First-principles data

r²SCAN predicts that MgZnBeO3 (space group Cc) has an atomic volume of 10 Å3/atom.
r²SCAN gives MnCo₂B (space group Amm2) an atomic volume of 10 Å3/atom.
r2SCAN+U gives BaFe₄O₇ (space group P6₃/m) an atomic volume of 13 Å3/atom. Experimentally, BaFe4O7 (P63/m) has a volume of 13.27 Å³/atom (diffraction).
r2SCAN+rVV10 predicts that AgNbSiS₄ (space group Amm2) has an atomic volume of 19 Å3/atom.
r2SCAN+U gives NiFeInO₄ (space group P2₁/m) an atomic volume of 12 Å3/atom.
r2SCAN+rVV10 predicts that AlZrMoS5 (space group I-4m2) has an atomic volume of 20 Å3/atom.
r2SCAN+U gives CoMn₂WO₆ (space group R3) an atomic volume of 11 Å3/atom.
r²SCAN gives Sc₂Se₃ (scandium(III) selenide) (space group Fddd) an atomic volume of 24 Å3/atom.
r²SCAN gives NiGe₆ (space group P2₁) an atomic volume of 20 Å3/atom.
rev-vdW-DF2 gives S (sulfur) (space group P2₁) an atomic volume of 27 Å3/atom. Experimentally, S (Fddd) has a volume of 25.76 Å³/atom (298 K, diffraction).
r²SCAN gives Sn5Ge4 (space group P3) an atomic volume of 30 Å3/atom.
r²SCAN predicts that GdIn₂O₄ (space group P6₃cm) has an atomic volume of 15 Å3/atom.
r2SCAN+D4 predicts that Zr₂TeBr₂ (space group P6₃/mmc) has an atomic volume of 25 Å3/atom.
PBEsol predicts that Ti₃Mn₄AlH (space group Pmmm) has an atomic volume of 12 Å3/atom.
r2SCAN+U+rVV10 gives ThCl₄ (thorium tetrachloride) (space group P2₁/c) (spin polarization neglected) an atomic volume of 28 Å3/atom. When ThCl4 (I41/amd) is measured, the volume is 26.88 Å³/atom (diffraction).
r²SCAN predicts that Hf₂Ti₂Pd (space group I4/mmm) has an atomic volume of 19 Å3/atom.
r2SCAN+rVV10 gives Ag2InGaSe4 (space group I-4) an atomic volume of 26 Å3/atom.
r²SCAN predicts that Y₂CrO₆ (space group C2/c) has an atomic volume of 12 Å3/atom.
r2SCAN+rVV10 gives Fe₂RuPdP₄ (space group P2₁/m) an atomic volume of 13 Å3/atom.
r2SCAN+rVV10 gives Mn3Se2S (space group Cmcm) an atomic volume of 19 Å3/atom.
r2SCAN+U predicts that CuSnO₃ (copper stannate) (space group Ibca) has an atomic volume of 12 Å3/atom.
r²SCAN gives Sc₂Fe₃Co (space group P4₃32) an atomic volume of 14 Å3/atom.
r²SCAN gives Sr₂Y₂Se₅ (space group C2/m) an atomic volume of 31 Å3/atom.
r²SCAN gives Co6Pd2C (space group P4/mmm) an atomic volume of 12 Å3/atom.
r2SCAN+rVV10 gives PbS (lead sulfide) (space group P6₃/mmc) an atomic volume of 27 Å3/atom. In the lab, PbS (Fm-3m) shows a volume of 26.15 Å³/atom (diffraction).
r²SCAN predicts that BaSnSb₂S₆ (space group Cc) has an atomic volume of 30 Å3/atom.
r²SCAN gives Ba5GeN2 (space group Pnma) an atomic volume of 31 Å3/atom.
HSE06 predicts that LiInGe₂P₄ (space group I4̄) has an atomic volume of 21 Å3/atom.
r2SCAN+rVV10 predicts that Bi₂IrVTe₆ (space group Pm) has an atomic volume of 31 Å3/atom.
r2SCAN+rVV10 predicts that NiTiF₆ (space group P3̄1m) has an atomic volume of 12 Å3/atom.
r²SCAN gives W₄Si₃ (space group I4/mcm) an atomic volume of 14 Å3/atom.
r²SCAN gives In₂C (space group I4/mmm) an atomic volume of 24 Å3/atom.